Simulation summary

[GGA-PBE] KNdO2 (space group R-3m), (11-20) surface, 5.4 Å film: largest single-site spin moment (m_max) = 2.851 μ_B
[GGA-PBE] B2 CoGa: atomic volume = 12 A^3/atom [experiment: volume = 11.92 Å³/atom (diffraction)]
[GGA-PBEsol] cubic antiperovskite ClNa3O, neutral vacancy on the oxygen sublattice (VO), 35-atom cell, from the pure elements: E_form = 4.8 eV
[WC] Ru2CoCuAl2 (space group Cmmm) (remark: doubtful: it includes the strain energy of another functional's geometry): E_form = -0.3 eV/atom
[GGA-PBEsol] CrOCl (chromium(III) oxychloride), neutral vacancy on the chlorine sublattice (VCl) in a sheet, 24-atom cell (remark: doubtful): ionisation energy = 5.5 eV
[PBE0] ordered SnTe0.25S0.75 (space group Pm-3m) (remark: doubtful: it includes the strain energy of another functional's geometry): E_mix (ref. SnTe and SnS, both Fm-3m) = 36.93 meV atom⁻¹
[r²SCAN] cubic perovskite potassium manganese fluoride: total magnetic moment per atom = 1.0 μB per atom
[GGA-PBEsol] Co2NiSi6 (space group P-3m1): unit-cell parameter a = 3.761 Å, lattice parameter c = 9.257 Å, mass per unit volume = 5.054 g/cc, mean NN distance = 2.285 Å, min. internuclear distance = 2.266 Å
[PBE+D3(BJ)] NbSe2Te2W (space group P3m1), neutral vacancy on the tellurium sublattice (VTe) (next to 3 Nb), 24-atom cell: N(E) within ~0.4 eV of EF = 0.265 states/eV per atom
[GGA-PBEsol] PdNiGe2 (space group Pmn21), (100) surface, 3.5 Å film: WF = 4.9 eV
[LDA] Se4SnTa (space group P2/m), freestanding sheet, 2 layers: WF = 5.6 eV
[LDA] Hf2TiSe6 (space group C2/m), In substituting for Hf, 25% In: N(E) within ~0.4 eV of EF = 0.261 states/eV per atom
[r²SCAN] rock-salt lead(II) sulfide (001) surface, 15.0 Å film: ionisation energy = 4.4 eV [experiment: PbS (Fm-3m): ionisation energy = 5 eV (photoemission threshold)]
[GGA-PBEsol] BaTiO3 (space group Amm2), neutral Ti vacancy, 30-atom cell: average outward movement of the atoms coordinating the defect site = 0.194 Å, maximum host-atom displacement = 0.302 Å
[GGA-PBEsol] rock-salt scandium nitride (110) surface, 15.8 Å film: mean NN distance = 2.154 Å, film thickness t from the outermost nuclear positions = 14.02 Å, min. internuclear distance = 2.093 Å
[LDA] BrCs4P (space group R-3m), neutral vacancy on the phosphorus sublattice (VP), 24-atom cell: N(E) within ~0.4 eV of EF = 0.361 states/eV per atom
[GGA-PBEsol] Ti (titanium) (space group Fm-3m), (001) surface plane, 14.2 Å film: calculated electronic band gap = 0.0 eV [experiment: bulk Ti (hexagonal): band gap = 0 eV (a metal, no gap)]
[HSE06@PBE] AlAsIn2P2 (11-20) surface (space group P3m1), 6.2 Å film: ionisation energy = 5.7 eV
[WC] body-centered cubic gold (110) surface, 6.9 Å film: calculated electronic band gap = 0.0 eV [experiment: bulk Au (Fm-3m): band gap = 0 eV (a metal, no gap)]
[GGA-PBE] AgAs2CuTe2 (100) surface (space group Pmn2_1), 6.5 Å film: mean NN distance = 2.530 Å, film thickness t from the outermost nuclear positions = 4.904 Å, min. internuclear distance = 2.396 Å
[GGA-PBE] InGaAl3P2As3 (space group Cm): atomic volume = 24 A^3/atom
[PBE0@PBE] GaIn2N3 (100) surface (space group Cmc2_1), 15.6 Å film: ionisation energy = 6.3 eV
[GGA-PBE] SiO2 (silica), (0001) slab, about 7 Å thick, with Se for the outermost O: electron affinity = 4.1 eV
[PET-OMat-S (machine-learned potential)] MoNb2Si6 (001) surface (space group C222), 13.1 Å film: γ_surf = 1.8 J/m2